First-principles data

Crystal, Symmetry, Method, Calculated band gap [eV], experimental value
RbCuZrSe3, P21/m, HSE06 hybrid DFT, 0.98, RbCuZrSe3 (Cmcm): band gap 0.95 eV (diffuse reflectance)
orthorhombic H4MgSr, Cmc21, HSE06 hybrid DFT, 3.70, -